First-principles data

When As substituting for P in wurtzite InP in P63mc (1 in 18) is calculated with r²SCAN, the calculated widest gap in the density of states around EF is 1.038 eV and the calculated HOMO-LUMO gap is 1.038 eV. In the lab, InP (P63mc) shows a band gap of 1.42 eV (nanostructure, 300 K, photoluminescence).

When the neutral gallium vacancy (VGa) (site 2 of 6) in monoclinic Ga6SSe2Te3 in #8 (supercell of 36 atoms) is calculated with HSE06+D3(BJ), the calculated widest gap in the density of states around EF is 1.010 eV and the calculated HOMO-LUMO gap is 0.000 eV.